Calculated properties

We ran r2SCAN on orthorhombic Ga$_{2}$InLa$_{6}$ (Immm, #71) and found that its cell volume per atom is 32.8 Å3/atom.
When triclinic O$_{12}$Tm$_{4}$Zr$_{3}$ (P-1, #2) is calculated with r2SCAN, the cell volume per atom is 12.8 Å3/atom.
We ran r2SCAN on Ba3Ag2Au3 (Cmcm) and found that its cell volume per atom is 30.2 Å3/atom.
When tetragonal PTeU (I4/mmm, #139) is calculated with r2SCAN, the cell volume per atom is 24.4 Å3/atom. Measurements on it find a volume of 23.85 Å³/atom (diffraction).
When Cs2KGaF6 (Fm-3m) is calculated with r2SCAN, the cell volume per atom is 18.1 Å3/atom.
When Ta2VPt3 (Pmma) is calculated with r2SCAN, the cell volume per atom is 15.6 Å3/atom.
We ran r2SCAN on tetragonal ClF$_{3}$Fr (I4/mmm, #139) and found that its cell volume per atom is 21.4 Å3/atom.
We ran r2SCAN on Ti8CrGa2 (Immm) and found that its cell volume per atom is 16.4 Å3/atom.
We ran r2SCAN on tetragonal Au$_{2}$CaHf (P4/mmm, #123) and found that its cell volume per atom is 21.6 Å3/atom.
We ran r2SCAN on tetragonal Ag$_{4}$HfY (P4/mmm, #123) and found that its cell volume per atom is 19.7 Å3/atom.
We ran r2SCAN on tetragonal NbSbTi$_{2}$ (P4/mmm, #123) and found that its cell volume per atom is 18.1 Å3/atom.
When triclinic C$_{14}$H$_{12}$Cl$_{2}$F$_{3}$NO$_{5}$ (P1, #1) is calculated with r²SCAN+rVV10, the cell volume per atom is 10.3 Å3/atom.
We ran r2SCAN on hexagonal AuInZr (P6$_{3}$mc, #186) and found that its cell volume per atom is 21.1 Å3/atom.
We ran r²SCAN+rVV10 on orthorhombic Am$_{3}$As$_{4}$Ce (Cmmm, #65) and found that its cell volume per atom is 26.1 Å3/atom.
When orthorhombic LaSe$_{3}$V (Pnma, #62) is calculated with r2SCAN, the cell volume per atom is 22.8 Å3/atom.
When tetragonal Ca$_{2}$Ge$_{3}$InPt$_{4}$ (P-4m2, #115) is calculated with r2SCAN, the cell volume per atom is 19.5 Å3/atom.